Compound, Space group, Theory, Result, lab value
CeNbO4, I41/a, r²SCAN+U shifted to the HSE06 gap, refractive index at long wavelengths 2.04; electronic permittivity 4.17; refractive index at 589 nm 2.08; birefringence at long wavelengths 0.053; birefringence at 589 nm 0.055; Abbe number 35, "CeNbO4 (C2/c): electronic permittivity = 4.38 (polycrystal, oscillator fit to infrared reflectivity)"
LiNiPaSe₃, P2₁/m, r²SCAN shifted to the HSE06 gap, refractive index at long wavelengths 3.65; electronic permittivity 13.3; refractive index at 589 nm 3.53; birefringence at long wavelengths 0.726; birefringence at 589 nm 1.493; onset of direct absorption at 1 per μm 0.87 eV, -
Cs₃Sr₂I₂Cl₅, I4/mmm, r²SCAN shifted to the HSE06 gap + spin-orbit coupling, refractive index at long wavelengths 1.68; electronic permittivity 2.84; refractive index at 589 nm 1.71; birefringence at long wavelengths 0.018; birefringence at 589 nm 0.020; Abbe number 34, -
Rb₂CaUSe₄, P2/m, r²SCAN+rVV10 shifted to the HSE06 gap, refractive index at long wavelengths 2.12; electronic permittivity 4.49; refractive index at 589 nm 2.22; birefringence at long wavelengths 0.133; birefringence at 589 nm 0.194; onset of direct absorption at 1 per μm 2.79 eV, -
Ac2ZnCrO6, P4/mmm, r²SCAN+U shifted to the HSE06 gap, refractive index at long wavelengths 2.24; electronic permittivity 5.01; refractive index at 589 nm 2.34; birefringence at long wavelengths 0.166; birefringence at 589 nm 0.240; onset of direct absorption at 1 per μm 2.59 eV, -
Cu₃Mn₂O₈, P1̄, r²SCAN+U shifted to the HSE06 gap, refractive index at long wavelengths 2.54; electronic permittivity 6.45; refractive index at 589 nm 2.84; birefringence at long wavelengths 0.397; birefringence at 589 nm 0.564; onset of direct absorption at 1 per μm 2.66 eV, -
CoMnSc₂O₆, P2₁/c, r²SCAN+U shifted to the HSE06 gap, refractive index at long wavelengths 2.37; electronic permittivity 5.60; refractive index at 589 nm 2.52; birefringence at long wavelengths 0.101; birefringence at 589 nm 0.134; Abbe number 9.6, -
C2H12F6N2Si, Pnnm, r²SCAN+rVV10 shifted to the HSE06 gap, refractive index at long wavelengths 1.40; electronic permittivity 1.95; refractive index at 589 nm 1.40; birefringence at long wavelengths 0.008; birefringence at 589 nm 0.009; Abbe number 110, -
Li₂H₂Te, Immm, r²SCAN shifted to the HSE06 gap, refractive index at long wavelengths 2.19; electronic permittivity 4.82; refractive index at 589 nm 2.31; birefringence at long wavelengths 0.085; birefringence at 589 nm 0.106; Abbe number 14, -
DyCuS2, Pnma, r²SCAN shifted to the HSE06 gap, refractive index at long wavelengths 2.59; electronic permittivity 6.72; refractive index at 589 nm 2.80; birefringence at long wavelengths 0.121; birefringence at 589 nm 0.187; onset of direct absorption at 1 per μm 2.90 eV, -
C₁₄H₁₄O₂S₂, P1̄, r²SCAN+rVV10 shifted to the HSE06 gap, refractive index at long wavelengths 1.85; electronic permittivity 3.42; refractive index at 589 nm 1.92; birefringence at long wavelengths 0.418; birefringence at 589 nm 0.522; Abbe number 15, -
Sc₂OBr₃, C2/m, r²SCAN+rVV10 shifted to the HSE06 gap, refractive index at long wavelengths 2.36; electronic permittivity 5.59; refractive index at 589 nm 2.39; birefringence at long wavelengths 0.098; birefringence at 589 nm 2.012; onset of direct absorption at 1 per μm 1.32 eV, -